Relaxed structures from a DFT study of interstitial Mn in HfO2 (Pca21)

They can include metastable forms and reference structures, such as a clean host or a free molecule. Learned potentials proposed many of the starting structures, and made any amorphous part.

A periodic cell (Hf32MnO64, charge +3, net moment 4 μB), relaxed in HSE06:
97
Lattice="10.4923 0 0 5.2462 -10.0601 0 5.2462 0 -10.1175" pbc="T T T"
Hf 10.611 -8.871 -10.069
Hf 16.316 -8.825 -10.103
Hf 8.005 -1.356 -10.081
Hf 13.351 -1.217 -10.109
Mn 13.692 -8.693 -9.895
O 12.209 -9.974 -8.943
O 14.779 -9.846 -8.95
O 11.905 -5.173 -8.854
O 17.163 -5.169 -8.857
O 14.529 -4.87 -8.858
O 9.29 -4.796 -8.852
O 19.918 -9.933 -8.798
O 12.105 -0.106 -8.84
O 13.766 -7.346 -8.519
O 8.608 -7.202 -8.364
O 11.235 -2.802 -8.353
O 6.048 -2.735 -8.432
O 16.556 -7.826 -8.311
O 8.606 -2.157 -8.312
O 13.864 -2.22 -8.312
O 11.182 -7.849 -8.237
Hf 10.295 -6.184 -7.573
Hf 15.596 -6.198 -7.608
Hf 7.709 -3.851 -7.578
Hf 12.925 -3.839 -7.554
Hf 10.357 -1.171 -7.577
Hf 18.278 -8.839 -7.496
Hf 5.054 -1.245 -7.503
Hf 12.859 -8.763 -7.276
O 9.044 -9.912 -6.25
O 14.289 -9.92 -6.345
O 6.432 -5.233 -6.343
O 11.694 -5.224 -6.318
O 14.335 -4.856 -6.342
O 9.051 -4.845 -6.313
O 11.677 -0.168 -6.334
O 6.399 -0.144 -6.33
O 14.867 -7.307 -5.972
O 7.103 -7.875 -5.751
O 9.709 -7.241 -5.811
O 12.372 -2.87 -5.788
O 7.1 -2.842 -5.829
O 4.49 -2.211 -5.777
O 9.761 -2.193 -5.817
O 12.294 -7.847 -5.605
Hf 15.86 -8.889 -5.095
Hf 5.4 -3.879 -5.058
Hf 8.022 -1.209 -5.059
Hf 10.562 -8.895 -4.978
Hf 8.024 -6.202 -5.035
Hf 13.277 -6.147 -5.032
Hf 10.621 -3.864 -5.047
Hf 13.238 -1.217 -5.029
O 14.497 -9.871 -3.815
O 6.627 -5.207 -3.806
O 11.86 -5.247 -3.793
O 9.255 -4.861 -3.791
O 14.495 -4.841 -3.812
O 6.617 -0.214 -3.819
O 11.84 -0.211 -3.831
O 9.218 -9.89 -3.73
O 5.927 -7.875 -3.298
O 8.573 -7.222 -3.254
O 13.848 -7.201 -3.296
O 11.193 -2.857 -3.274
O 5.944 -2.847 -3.267
O 8.574 -2.171 -3.286
O 11.165 -7.942 -3.171
O 3.322 -2.182 -3.241
Hf 7.619 -8.914 -2.643
Hf 12.981 -8.912 -2.604
Hf 12.921 -3.88 -2.568
Hf 7.695 -3.836 -2.566
Hf 5.069 -6.198 -2.531
Hf 10.324 -6.234 -2.52
Hf 5.078 -1.197 -2.523
Hf 10.317 -1.165 -2.529
O 6.482 -5.189 -1.285
O 11.717 -5.247 -1.266
O 3.864 -4.799 -1.285
O 9.122 -4.8 -1.293
O 6.502 -0.209 -1.283
O 1.149 -0.124 -1.276
O 14.315 -9.856 -1.247
O 8.923 -9.825 -1.209
O 7.191 -7.793 -0.755
O 12.566 -7.822 -0.807
O 12.39 -2.906 -0.788
O 9.806 -7.244 -0.653
O 4.616 -7.15 -0.716
O 7.179 -2.862 -0.741
O 9.809 -2.179 -0.749
O 4.533 -2.136 -0.725
Hf 13.343 -6.123 -0.001
Hf 8.016 -5.972 -0.043
Hf 10.678 -3.866 -0.022
Hf 5.429 -3.82 -0.01

A periodic cell (Hf32MnO64, charge +1), relaxed in HSE06:
97
Lattice="10.4923 0 0 5.2462 -10.0601 0 5.2462 0 -10.1175" pbc="T T T"
Hf 10.67 -8.861 -10.101
Hf 16.138 -8.891 -10.075
Hf 13.348 -1.191 -10.114
Mn 13.702 -8.622 -9.891
O 12.261 -9.929 -9.014
O 14.777 -9.946 -8.904
O 9.275 -4.816 -8.851
O 14.526 -4.823 -8.853
O 19.951 -9.946 -8.826
O 11.887 -5.198 -8.843
O 17.147 -5.182 -8.849
O 12.1 -0.136 -8.829
O 13.816 -7.227 -8.391
O 6.014 -2.759 -8.394
O 11.182 -7.841 -8.273
O 16.517 -7.846 -8.306
O 8.595 -7.203 -8.35
O 11.221 -2.834 -8.338
O 8.598 -2.177 -8.318
O 13.837 -2.206 -8.298
Hf 10.302 -6.182 -7.582
Hf 15.577 -6.19 -7.604
Hf 12.928 -3.857 -7.57
Hf 7.705 -3.846 -7.587
Hf 10.361 -1.187 -7.565
Hf 18.254 -8.845 -7.525
Hf 5.031 -1.257 -7.49
Hf 12.912 -8.793 -7.423
O 6.42 -0.158 -6.372
O 9.05 -9.905 -6.283
O 14.308 -9.892 -6.33
O 6.444 -5.223 -6.325
O 11.693 -5.218 -6.313
O 9.059 -4.833 -6.312
O 14.328 -4.843 -6.327
O 11.688 -0.173 -6.321
O 14.96 -7.239 -5.869
O 7.133 -7.879 -5.768
O 9.733 -7.223 -5.811
O 12.375 -2.858 -5.791
O 7.109 -2.833 -5.822
O 4.493 -2.205 -5.753
O 9.761 -2.187 -5.789
O 12.341 -7.852 -5.676
Hf 15.876 -8.88 -5.081
Hf 8.027 -1.187 -5.064
Hf 10.608 -8.886 -5.03
Hf 8.028 -6.2 -5.043
Hf 13.281 -6.172 -5.033
Hf 5.414 -3.882 -5.038
Hf 10.637 -3.863 -5.043
Hf 13.239 -1.192 -5.03
O 9.244 -9.882 -3.782
O 14.501 -9.867 -3.806
O 6.65 -5.205 -3.791
O 11.877 -5.235 -3.782
O 9.271 -4.859 -3.784
O 14.517 -4.847 -3.793
O 6.628 -0.197 -3.829
O 11.86 -0.196 -3.812
O 5.927 -7.875 -3.31
O 8.578 -7.221 -3.275
O 13.832 -7.2 -3.27
O 11.192 -2.853 -3.268
O 5.951 -2.843 -3.263
O 8.566 -2.168 -3.278
O 11.171 -7.921 -3.219
O 3.317 -2.18 -3.247
Hf 7.649 -8.899 -2.579
Hf 12.958 -8.897 -2.566
Hf 5.077 -6.212 -2.513
Hf 10.303 -6.236 -2.515
Hf 12.928 -3.867 -2.539
Hf 7.695 -3.833 -2.529
Hf 5.071 -1.171 -2.535
Hf 10.317 -1.159 -2.537
O 9.003 -9.883 -1.267
O 14.332 -9.846 -1.253
O 6.444 -5.164 -1.275
O 11.683 -5.239 -1.257
O 3.825 -4.83 -1.272
O 9.094 -4.841 -1.277
O 1.171 -0.162 -1.285
O 6.506 -0.225 -1.282
O 7.091 -7.74 -0.876
O 12.473 -7.838 -0.796
O 1.907 -2.881 -0.76
O 4.559 -2.181 -0.76
O 9.797 -2.185 -0.761
O 9.723 -7.291 -0.675
O 4.557 -7.168 -0.715
O 7.19 -2.86 -0.713
Hf 13.299 -6.171 -0.005
Hf 8.002 -6.087 -0.013
Hf 10.667 -3.855 -0.016
Hf 5.417 -3.839 -0.001
Hf 2.828 -1.262 -0.004

A periodic cell (Hf32MnO64, charge +1, net moment 4 μB), relaxed in HSE06:
97
Lattice="10.4923 0 0 5.2462 -10.0601 0 5.2462 0 -10.1175" pbc="T T T"
Hf 10.633 -8.874 -10.097
Hf 18.55 -6.17 -10.111
Hf 10.657 -3.83 -10.108
Hf 15.934 -3.848 -10.113
Hf 8.058 -1.23 -10.084
Hf 13.33 -1.192 -10.113
Mn 13.613 -8.539 -9.906
O 14.616 -9.923 -8.868
O 9.275 -4.829 -8.851
O 14.516 -4.821 -8.856
O 19.8 -9.872 -8.84
O 11.886 -5.195 -8.842
O 17.141 -5.216 -8.85
O 6.689 -0.187 -8.81
O 11.977 -0.18 -8.847
O 11.171 -7.887 -8.278
O 16.477 -7.886 -8.312
O 8.575 -7.19 -8.31
O 13.774 -7.206 -8.281
O 5.968 -2.856 -8.311
O 11.211 -2.844 -8.307
O 8.591 -2.199 -8.304
O 13.838 -2.171 -8.292
Hf 18.227 -8.877 -7.555
Hf 10.31 -6.191 -7.576
Hf 15.563 -6.213 -7.597
Hf 7.694 -3.869 -7.575
Hf 12.942 -3.841 -7.564
Hf 5.084 -1.181 -7.576
Hf 10.335 -1.19 -7.563
Hf 12.858 -8.873 -7.404
O 9.078 -9.885 -6.309
O 14.307 -9.898 -6.31
O 6.451 -5.237 -6.323
O 11.709 -5.225 -6.313
O 9.079 -4.844 -6.316
O 14.338 -4.839 -6.326
O 6.421 -0.18 -6.273
O 11.702 -0.191 -6.33
O 7.162 -7.903 -5.762
O 9.771 -7.205 -5.783
O 15.002 -7.224 -5.82
O 7.161 -2.869 -5.773
O 12.401 -2.872 -5.771
O 4.537 -2.184 -5.778
O 9.784 -2.18 -5.766
O 12.369 -7.877 -5.688
Hf 15.892 -8.893 -5.082
Hf 5.415 -3.866 -5.056
Hf 13.288 -1.199 -5.064
Hf 10.615 -8.877 -5.004
Hf 8.034 -6.205 -5.05
Hf 13.299 -6.175 -5.042
Hf 10.653 -3.868 -5.042
Hf 8.035 -1.199 -5.028
O 9.245 -9.882 -3.792
O 14.524 -9.871 -3.793
O 6.653 -5.22 -3.788
O 11.894 -5.232 -3.783
O 9.271 -4.85 -3.79
O 14.528 -4.848 -3.791
O 6.644 -0.19 -3.787
O 11.878 -0.218 -3.813
O 5.941 -7.888 -3.311
O 8.594 -7.217 -3.263
O 13.839 -7.197 -3.257
O 5.961 -2.847 -3.257
O 3.336 -2.179 -3.254
O 11.188 -7.912 -3.196
O 11.197 -2.867 -3.238
O 8.588 -2.154 -3.23
Hf 7.657 -8.902 -2.626
Hf 12.979 -8.896 -2.558
Hf 5.089 -6.213 -2.514
Hf 10.322 -6.21 -2.513
Hf 12.946 -3.863 -2.534
Hf 7.69 -3.834 -2.544
Hf 5.077 -1.171 -2.529
Hf 10.343 -1.165 -2.516
O 9.095 -9.856 -1.287
O 14.359 -9.852 -1.259
O 6.456 -5.156 -1.272
O 11.715 -5.23 -1.256
O 3.847 -4.824 -1.266
O 9.117 -4.785 -1.286
O 6.532 -0.233 -1.278
O 1.238 -0.139 -1.252
O 7.04 -7.714 -0.892
O 12.473 -7.871 -0.754
O 4.538 -7.179 -0.708
O 9.775 -7.192 -0.656
O 1.927 -2.87 -0.73
O 7.192 -2.87 -0.699
O 4.557 -2.153 -0.727
O 9.83 -2.144 -0.702
Hf 10.884 -8.907 0
Hf 8.024 -6.011 -0.021

A periodic cell (Hf32MnO64, net moment 3 μB), relaxed in HSE06:
97
Lattice="10.4923 0 0 5.2462 -10.0601 0 5.2462 0 -10.1175" pbc="T T T"
Hf 10.657 -8.872 -10.099
Hf 16.046 -8.902 -10.097
Hf 10.652 -3.834 -10.11
Hf 8.054 -1.219 -10.099
Mn 13.546 -8.557 -9.955
O 14.56 -9.916 -8.857
O 19.777 -9.86 -8.855
O 17.134 -5.222 -8.859
O 9.271 -4.835 -8.858
O 14.513 -4.8 -8.864
O 11.881 -5.2 -8.844
O 6.633 -0.253 -8.825
O 11.948 -0.198 -8.839
O 11.171 -7.895 -8.291
O 16.469 -7.89 -8.305
O 8.57 -7.189 -8.314
O 13.804 -7.168 -8.296
O 5.957 -2.876 -8.303
O 11.206 -2.85 -8.305
O 8.593 -2.205 -8.315
O 13.83 -2.163 -8.299
Hf 18.222 -8.883 -7.574
Hf 10.317 -6.196 -7.586
Hf 15.557 -6.204 -7.604
Hf 7.693 -3.871 -7.584
Hf 12.943 -3.84 -7.574
Hf 5.082 -1.178 -7.591
Hf 10.333 -1.181 -7.573
Hf 12.909 -8.902 -7.508
O 9.093 -9.88 -6.326
O 14.333 -9.89 -6.313
O 6.458 -5.231 -6.325
O 11.708 -5.216 -6.322
O 9.084 -4.842 -6.326
O 14.338 -4.835 -6.329
O 6.449 -0.191 -6.298
O 11.716 -0.194 -6.332
O 7.174 -7.9 -5.778
O 9.78 -7.201 -5.793
O 15.023 -7.212 -5.816
O 7.173 -2.867 -5.776
O 12.413 -2.864 -5.775
O 4.547 -2.179 -5.779
O 9.792 -2.177 -5.775
O 12.39 -7.869 -5.738
Hf 15.904 -8.89 -5.088
Hf 8.04 -6.202 -5.062
Hf 13.3 -6.193 -5.056
Hf 5.423 -3.862 -5.058
Hf 10.663 -3.863 -5.05
Hf 13.299 -1.184 -5.066
Hf 10.655 -8.874 -5.044
Hf 8.043 -1.184 -5.043
O 9.271 -9.872 -3.811
O 14.533 -9.868 -3.798
O 6.668 -5.216 -3.791
O 11.911 -5.22 -3.796
O 9.281 -4.843 -3.8
O 14.545 -4.85 -3.792
O 6.658 -0.182 -3.796
O 11.896 -0.204 -3.812
O 5.947 -7.88 -3.33
O 8.597 -7.208 -3.284
O 13.841 -7.197 -3.261
O 5.966 -2.842 -3.265
O 3.341 -2.176 -3.262
O 11.201 -7.895 -3.237
O 11.2 -2.859 -3.248
O 8.59 -2.152 -3.239
Hf 7.676 -8.881 -2.606
Hf 12.969 -8.885 -2.546
Hf 5.096 -6.218 -2.512
Hf 10.322 -6.21 -2.526
Hf 12.952 -3.86 -2.54
Hf 7.694 -3.83 -2.543
Hf 5.085 -1.159 -2.537
Hf 10.345 -1.157 -2.525
O 9.108 -9.885 -1.3
O 14.356 -9.853 -1.269
O 11.708 -5.22 -1.268
O 6.444 -5.14 -1.278
O 3.835 -4.83 -1.27
O 9.113 -4.784 -1.292
O 6.519 -0.222 -1.279
O 1.238 -0.137 -1.269
O 7 -7.681 -0.932
O 12.437 -7.862 -0.764
O 4.516 -7.187 -0.716
O 9.753 -7.194 -0.718
O 1.916 -2.863 -0.742
O 7.188 -2.858 -0.704
O 4.551 -2.169 -0.74
O 9.821 -2.139 -0.709
Hf 13.29 -6.183 -0.006
Hf 8.028 -6.039 -0.017
Hf 10.68 -3.842 -0.006
Hf 8.069 -1.172 -0.004

A periodic cell (Hf32MnO64, charge +2, net moment 3 μB), relaxed in HSE06:
97
Lattice="10.4923 0 0 5.2462 -10.0601 0 5.2462 0 -10.1175" pbc="T T T"
Hf 10.623 -8.873 -10.091
Hf 16.208 -8.866 -10.116
Hf 8.01 -1.274 -10.08
Mn 13.758 -8.581 -9.9
O 14.625 -9.871 -8.859
O 11.898 -5.184 -8.862
O 17.153 -5.21 -8.867
O 14.516 -4.86 -8.867
O 9.286 -4.819 -8.861
O 19.813 -9.879 -8.833
O 6.7 -0.177 -8.82
O 12.002 -0.162 -8.848
O 13.756 -7.325 -8.457
O 11.171 -7.891 -8.278
O 16.508 -7.868 -8.317
O 8.586 -7.193 -8.335
O 5.975 -2.849 -8.335
O 11.212 -2.829 -8.326
O 8.588 -2.183 -8.312
O 13.844 -2.186 -8.314
Hf 10.308 -6.196 -7.584
Hf 15.584 -6.206 -7.613
Hf 7.701 -3.867 -7.583
Hf 12.935 -3.835 -7.569
Hf 5.076 -1.195 -7.575
Hf 10.338 -1.179 -7.566
Hf 18.246 -8.869 -7.538
Hf 12.832 -8.894 -7.394
O 14.332 -4.856 -6.353
O 9.069 -9.892 -6.286
O 14.295 -9.906 -6.313
O 6.442 -5.241 -6.35
O 11.704 -5.223 -6.331
O 9.073 -4.849 -6.328
O 6.407 -0.187 -6.277
O 11.691 -0.18 -6.333
O 14.964 -7.248 -5.891
O 7.146 -7.895 -5.757
O 9.757 -7.215 -5.796
O 7.152 -2.873 -5.787
O 12.394 -2.867 -5.784
O 4.519 -2.191 -5.789
O 9.779 -2.183 -5.79
O 12.35 -7.875 -5.704
Hf 15.88 -8.888 -5.087
Hf 8.034 -6.203 -5.056
Hf 13.285 -6.174 -5.059
Hf 5.405 -3.867 -5.081
Hf 10.644 -3.867 -5.056
Hf 13.274 -1.203 -5.051
Hf 10.603 -8.881 -4.996
Hf 8.03 -1.204 -5.036
O 14.521 -9.869 -3.799
O 6.636 -5.209 -3.812
O 11.882 -5.234 -3.804
O 9.261 -4.844 -3.803
O 14.508 -4.834 -3.818
O 6.641 -0.193 -3.795
O 11.87 -0.208 -3.819
O 9.245 -9.878 -3.749
O 5.939 -7.876 -3.294
O 8.589 -7.208 -3.266
O 13.846 -7.195 -3.291
O 11.196 -2.86 -3.258
O 5.949 -2.836 -3.274
O 11.193 -7.909 -3.205
O 3.33 -2.169 -3.241
O 8.585 -2.153 -3.245
Hf 7.645 -8.891 -2.635
Hf 12.988 -8.898 -2.582
Hf 12.933 -3.869 -2.56
Hf 7.69 -3.83 -2.572
Hf 5.074 -6.19 -2.542
Hf 10.33 -6.207 -2.531
Hf 5.083 -1.188 -2.527
Hf 10.338 -1.162 -2.522
O 14.342 -9.851 -1.258
O 6.468 -5.169 -1.293
O 11.724 -5.224 -1.275
O 3.859 -4.804 -1.285
O 9.116 -4.765 -1.302
O 6.514 -0.213 -1.285
O 1.206 -0.127 -1.256
O 8.993 -9.788 -1.204
O 7.161 -7.759 -0.808
O 12.511 -7.847 -0.781
O 4.585 -7.167 -0.727
O 9.809 -7.164 -0.675
O 1.917 -2.879 -0.749
O 7.178 -2.861 -0.729
O 4.542 -2.119 -0.72
O 9.829 -2.148 -0.711
Hf 8.016 -5.98 -0.061
Hf 13.328 -6.149 -0.006
Hf 10.681 -3.858 -0.008
Hf 5.414 -3.817 -0.005
Hf 8.088 -1.198 -0.003

A periodic cell (Hf32MnO64, charge +2, net moment 5 μB), relaxed in HSE06 with forces of up to 0.13 eV/Å left:
97
Lattice="10.4923 0 0 5.2462 -10.0601 0 5.2462 0 -10.1175" pbc="T T T"
Hf 10.607 -8.866 -10.104
Hf 16.232 -8.914 -10.112
Hf 10.647 -3.812 -10.115
Hf 8.035 -1.281 -10.09
Mn 13.669 -8.537 -9.947
O 14.641 -9.898 -8.88
O 17.14 -5.208 -8.86
O 9.275 -4.823 -8.858
O 14.509 -4.822 -8.872
O 12.015 -0.166 -8.851
O 19.826 -9.882 -8.838
O 11.882 -5.166 -8.848
O 6.743 -0.124 -8.839
O 13.765 -7.222 -8.355
O 5.989 -2.829 -8.351
O 11.193 -7.873 -8.295
O 16.505 -7.877 -8.318
O 8.59 -7.195 -8.332
O 11.214 -2.824 -8.322
O 8.59 -2.191 -8.318
O 13.85 -2.174 -8.301
Hf 10.307 -6.194 -7.579
Hf 15.563 -6.214 -7.617
Hf 7.694 -3.871 -7.578
Hf 12.938 -3.822 -7.558
Hf 5.093 -1.184 -7.577
Hf 10.334 -1.183 -7.566
Hf 18.248 -8.865 -7.537
Hf 12.867 -8.856 -7.376
O 9.083 -9.888 -6.302
O 14.305 -9.903 -6.315
O 6.444 -5.239 -6.339
O 11.706 -5.223 -6.323
O 9.073 -4.846 -6.323
O 14.338 -4.844 -6.345
O 6.423 -0.174 -6.288
O 11.701 -0.185 -6.339
O 14.974 -7.243 -5.868
O 7.156 -7.9 -5.757
O 9.761 -7.212 -5.795
O 7.15 -2.868 -5.79
O 12.394 -2.871 -5.775
O 4.53 -2.187 -5.796
O 9.776 -2.184 -5.784
O 12.355 -7.875 -5.685
Hf 15.886 -8.89 -5.092
Hf 8.029 -6.201 -5.053
Hf 13.293 -6.168 -5.056
Hf 5.409 -3.867 -5.072
Hf 10.642 -3.87 -5.05
Hf 13.282 -1.2 -5.067
Hf 10.605 -8.881 -5.004
Hf 8.031 -1.205 -5.038
O 9.234 -9.879 -3.787
O 14.519 -9.87 -3.803
O 6.641 -5.217 -3.801
O 11.878 -5.244 -3.796
O 9.262 -4.851 -3.797
O 14.513 -4.843 -3.811
O 6.636 -0.194 -3.8
O 11.87 -0.218 -3.825
O 5.935 -7.886 -3.311
O 8.586 -7.215 -3.262
O 13.838 -7.198 -3.281
O 11.193 -2.869 -3.25
O 5.954 -2.842 -3.268
O 3.333 -2.179 -3.259
O 11.183 -7.922 -3.191
O 8.586 -2.153 -3.243
Hf 7.644 -8.903 -2.645
Hf 12.988 -8.904 -2.586
Hf 12.937 -3.872 -2.561
Hf 7.684 -3.826 -2.569
Hf 5.074 -6.206 -2.533
Hf 10.321 -6.22 -2.527
Hf 5.07 -1.172 -2.538
Hf 10.343 -1.164 -2.528
O 9.056 -9.85 -1.274
O 14.351 -9.853 -1.264
O 6.448 -5.152 -1.285
O 11.712 -5.243 -1.267
O 3.846 -4.81 -1.28
O 9.113 -4.79 -1.3
O 6.541 -0.242 -1.287
O 1.224 -0.125 -1.261
O 7.061 -7.705 -0.851
O 12.497 -7.867 -0.768
O 1.926 -2.886 -0.753
O 4.543 -7.169 -0.728
O 7.198 -2.882 -0.706
O 9.837 -2.152 -0.718
O 4.552 -2.138 -0.733
O 9.767 -7.225 -0.642
Hf 13.315 -6.15 -0.002
Hf 7.984 -5.932 -0.038
Hf 10.688 -3.857 -0.009
Hf 8.103 -1.213 -0.002

A periodic cell (Hf32MnO64, charge +5, net moment 2 μB), relaxed in DD-RSH-CAM:
97
Lattice="10.4923 0 0 5.2462 -10.0601 0 5.2462 0 -10.1175" pbc="T T T"
Hf 18.518 -6.274 -10.104
Hf 13.319 -6.229 -10.095
Hf 10.667 -3.852 -10.092
Hf 13.289 -1.203 -10.095
O 9.265 -4.924 -8.862
O 14.525 -4.833 -8.855
O 6.735 -0.205 -8.88
O 14.545 -9.884 -8.832
O 20.001 -9.871 -8.774
O 17.187 -5.27 -8.829
O 11.918 -5.198 -8.839
O 11.864 -0.218 -8.843
O 16.324 -7.759 -8.489
O 6.005 -2.941 -8.382
O 8.604 -2.276 -8.415
O 11.139 -7.841 -8.342
O 13.769 -7.186 -8.333
O 11.189 -2.882 -8.299
O 13.866 -2.158 -8.324
O 8.618 -7.468 -8.144
Hf 12.988 -8.937 -7.663
Hf 15.522 -6.134 -7.587
Hf 10.421 -5.988 -7.6
Hf 7.706 -3.901 -7.6
Hf 12.951 -3.804 -7.592
Hf 5.132 -1.391 -7.582
Hf 10.186 -1.257 -7.524
Hf 17.608 -8.854 -7.442
Mn 9.828 -8.694 -7.396
O 11.109 -9.724 -6.561
O 8.674 -9.795 -6.414
O 16.454 -10.026 -6.269
O 6.446 -5.158 -6.301
O 11.76 -5.198 -6.28
O 9.103 -4.931 -6.317
O 14.354 -4.764 -6.3
O 8.6 -0.069 -6.337
O 9.966 -7.399 -6.051
O 7.04 -2.713 -5.964
O 14.897 -7.269 -5.92
O 12.417 -7.812 -5.751
O 12.359 -2.773 -5.849
O 9.719 -2.294 -5.77
O 4.526 -2.116 -5.789
O 17.47 -7.739 -5.722
Hf 5.443 -3.814 -5.05
Hf 8.016 -6.169 -5.032
Hf 13.405 -6.077 -5.007
Hf 10.712 -3.854 -4.99
Hf 13.273 -1.22 -4.982
Hf 8.061 -1.361 -4.878
Hf 15.795 -8.698 -4.769
Hf 10.605 -8.751 -4.639
O 6.718 -0.096 -3.881
O 9.335 -10.006 -3.764
O 6.731 -5.211 -3.774
O 11.989 -5.209 -3.753
O 9.323 -4.909 -3.78
O 14.617 -4.879 -3.759
O 11.982 -0.111 -3.8
O 14.589 -9.998 -3.726
O 8.917 -7.448 -3.586
O 14.094 -7.393 -3.451
O 6.144 -2.784 -3.372
O 11.315 -2.846 -3.292
O 3.432 -2.267 -3.317
O 8.715 -2.285 -3.179
O 6.151 -7.812 -3.135
O 11.443 -7.794 -3.13
Hf 7.813 -8.913 -2.512
Hf 13.078 -8.928 -2.474
Hf 10.387 -6.171 -2.477
Hf 7.753 -3.898 -2.459
Hf 13.016 -3.867 -2.471
Hf 5.142 -1.263 -2.502
Hf 10.415 -1.252 -2.466
Hf 5.127 -6.192 -2.438
O 9.158 -9.931 -1.264
O 9.14 -4.881 -1.256
O 1.315 -0.216 -1.306
O 6.538 -0.231 -1.312
O 14.412 -9.916 -1.198
O 11.765 -5.269 -1.23
O 6.496 -5.21 -1.23
O 3.851 -4.92 -1.237
O 9.733 -7.278 -0.853
O 1.906 -2.862 -0.771
O 4.536 -2.254 -0.809
O 12.448 -7.951 -0.708
O 7.202 -7.909 -0.712
O 4.527 -7.267 -0.74
O 7.161 -2.852 -0.714
O 9.803 -2.2 -0.689
Hf 5.499 -8.946 -0.123
Hf 10.661 -8.935 -0.073
Hf 10.696 -3.892 -0.014
Hf 2.823 -1.21 -0.009

A periodic cell (Hf32MnO64, charge +4, net moment 3 μB), relaxed in DD-RSH-CAM:
97
Lattice="10.4923 0 0 5.2462 -10.0601 0 5.2462 0 -10.1175" pbc="T T T"
Hf 18.528 -6.285 -10.098
Hf 13.321 -6.223 -10.087
Hf 10.667 -3.833 -10.085
Hf 13.295 -1.193 -10.094
O 9.273 -4.935 -8.853
O 14.526 -4.817 -8.862
O 6.748 -0.177 -8.86
O 14.551 -9.88 -8.838
O 20.009 -9.883 -8.811
O 17.189 -5.266 -8.831
O 11.916 -5.198 -8.834
O 11.868 -0.212 -8.841
O 16.301 -7.747 -8.497
O 6.009 -2.938 -8.379
O 8.603 -2.29 -8.426
O 11.093 -7.839 -8.339
O 13.743 -7.167 -8.307
O 11.184 -2.876 -8.296
O 13.862 -2.164 -8.333
O 8.566 -7.492 -8.189
Hf 15.511 -6.119 -7.589
Hf 10.418 -5.997 -7.58
Hf 7.707 -3.904 -7.596
Hf 12.945 -3.807 -7.579
Hf 5.12 -1.386 -7.595
Hf 12.936 -8.878 -7.54
Hf 10.163 -1.247 -7.526
Hf 17.556 -8.844 -7.427
Mn 9.764 -8.702 -7.42
O 11.055 -9.722 -6.57
O 8.621 -9.864 -6.503
O 8.567 -0.152 -6.371
O 16.399 -10.004 -6.263
O 6.44 -5.173 -6.304
O 11.727 -5.162 -6.288
O 9.094 -4.929 -6.316
O 14.322 -4.803 -6.298
O 9.805 -7.411 -6.064
O 14.966 -7.26 -5.924
O 7.049 -2.748 -5.946
O 12.365 -2.754 -5.844
O 9.721 -2.305 -5.762
O 4.533 -2.141 -5.805
O 7.007 -7.771 -5.681
O 12.397 -7.835 -5.722
Hf 8.028 -6.181 -5.035
Hf 13.351 -6.212 -5.043
Hf 10.722 -3.852 -4.986
Hf 5.42 -3.847 -5.043
Hf 13.302 -1.208 -4.991
Hf 8.059 -1.385 -4.869
Hf 10.712 -8.664 -4.696
Hf 15.796 -8.679 -4.742
O 6.729 -0.105 -3.874
O 9.374 -9.965 -3.828
O 6.725 -5.218 -3.771
O 11.989 -5.226 -3.762
O 9.323 -4.893 -3.78
O 14.608 -4.894 -3.754
O 11.999 -0.114 -3.804
O 14.601 -10.014 -3.736
O 8.93 -7.408 -3.55
O 14.131 -7.413 -3.439
O 6.143 -2.788 -3.374
O 11.324 -2.857 -3.278
O 3.446 -2.253 -3.319
O 8.722 -2.285 -3.155
O 6.167 -7.808 -3.112
O 11.464 -7.782 -3.093
Hf 7.841 -8.905 -2.538
Hf 13.09 -8.939 -2.476
Hf 10.389 -6.158 -2.47
Hf 7.749 -3.9 -2.458
Hf 13.035 -3.879 -2.489
Hf 10.432 -1.251 -2.465
Hf 5.151 -1.232 -2.539
Hf 5.133 -6.18 -2.438
O 9.174 -9.916 -1.289
O 9.15 -4.871 -1.256
O 1.336 -0.213 -1.305
O 6.549 -0.235 -1.314
O 14.432 -9.914 -1.21
O 11.781 -5.262 -1.233
O 6.501 -5.201 -1.223
O 3.86 -4.913 -1.23
O 9.752 -7.261 -0.827
O 1.925 -2.854 -0.774
O 4.557 -2.228 -0.814
O 12.465 -7.963 -0.699
O 7.223 -7.903 -0.717
O 4.539 -7.263 -0.736
O 7.175 -2.854 -0.705
O 9.822 -2.188 -0.68
Hf 5.525 -8.941 -0.122
Hf 10.66 -8.939 -0.069
Hf 10.715 -3.883 -0.018
Hf 2.834 -1.184 0.001
